[r²SCAN] kagome-staircase V2Ni3O8, niobium dopant on a vanadium site (Nb_V), substitution level 1/4: unit-cell edge length a = 5.916 Å, b = 11.46 Å, lattice constant c = 8.276 Å, doped-site bond distance d_avg, averaged over the 4 nearest neighbours = 1.858 Å, change in average atomic volume = 2.492 %
[r²SCAN] CdHg3Zn2S6 (P3m1), Al substituting for Zn (site 1 of 2), 25% Al: unit-cell edge length a = 4.060 Å, lattice constant c = 20.11 Å, doped-site bond distance d_avg, averaged over the 4 nearest neighbours = 2.384 Å, change in average atomic volume = 1.179 %
[r²SCAN] CuYbAs2 (P4/nmm): unit-cell edge length a = 3.893 Å, lattice constant c = 9.755 Å, ρ = 8.683 g/cm^3, average nearest-neighbor distance ⟨dNN⟩ = 2.656 Å, separation of the closest pair of atoms = 2.458 Å; vs experiment: a = 3.842 Å
[HSE06] Ga3Sr3Si2SbO14 (P321), lead dopant on a gallium site (PbGa), substitution level 1/6: unit-cell edge length a = 8.393 Å, lattice constant c = 5.174 Å, doped-site bond distance d_avg, averaged over the 4 nearest neighbours = 2.172 Å, change in average atomic volume = 3.735 %
[r²SCAN] L10 PtCo (P4/mmm), chromium dopant on a platinum site (CrPt), x_Cr = 12.5%: unit-cell edge length a = 2.662 Å, lattice constant c = 3.754 Å, doped-site bond distance d_avg, averaged over the 12 nearest neighbours = 2.642 Å, change in average atomic volume = -0.235 %
[r²SCAN] RuCuO4 (Pnc2), Sn substituting for Ru, 1 in 4: unit-cell edge length a = 4.934 Å, b = 4.437 Å, lattice constant c = 5.615 Å, doped-site bond distance d_avg, averaged over the 6 nearest neighbours = 2.058 Å, change in average atomic volume = 1.782 %
[r²SCAN] NbMo2CrC2 (P3m1), Zr substituting for Nb, 1 in 4: unit-cell edge length a = 3.039 Å, lattice constant c = 9.266 Å, doped-site bond distance d_avg, averaged over the 3 nearest neighbours = 2.232 Å, change in average atomic volume = 1.170 %
[r²SCAN] Ca4IrO6 (R-3c): unit-cell edge length a = 9.320 Å, lattice constant c = 11.14 Å; vs experiment: a = 9.303, c = 11.086 Å (293 K, diffraction)
[GGA-PBEsol] CoNa2S2 (Ibam): unit-cell edge length a = 6.192 Å, b = 11.36 Å, lattice constant c = 5.475 Å
[HSE06+D3] In3Bi2SbTe9 (Cm): unit-cell edge length a = 7.383 Å, b = 12.88 Å, lattice constant c = 10.64 Å, ρ = 6.897 g/cm^3, average nearest-neighbor distance ⟨dNN⟩ = 2.932 Å, ∠(a, c) of the conventional cell = 104.7 degrees
[HSE06] rhombohedral BiAlO3 (R3c), Sb substituting for Bi, 12.5% Sb: unit-cell edge length a = 5.370 Å, lattice constant c = 13.44 Å, doped-site bond distance d_avg, averaged over the 6 nearest neighbours = 2.377 Å, change in average atomic volume = 0.544 %
[r²SCAN] Mo12Sr2PS15 (R3): unit-cell edge length a = 9.264 Å, lattice constant c = 23.41 Å
[r²SCAN] LaRhAsO (P4/nmm), Sb substituting for As, 1 in 8: unit-cell edge length a = 4.133 Å, lattice constant c = 8.658 Å, doped-site bond distance d_avg, averaged over the 4 nearest neighbours = 2.586 Å, change in average atomic volume = 1.385 %
[GGA-PBEsol] monoclinic TiBa2O4: unit-cell edge length a = 6.103 Å, b = 7.614 Å, lattice constant c = 11.74 Å, ∠(a, c) of the conventional cell = 117.3 degrees
[r²SCAN] ScAl2 (Cmmm): unit-cell edge length a = 4.464 Å, b = 7.731 Å, lattice constant c = 3.162 Å
[r²SCAN] NaCl-type HgTe: unit-cell edge length a = 6.088 Å, ρ = 9.660 g/cm^3, average nearest-neighbor distance ⟨dNN⟩ = 3.044 Å, average distance from Te to its 6 nearest neighbors = 3.044 Å; vs experiment: HgTe (F-43m): density 8.17 g/cm³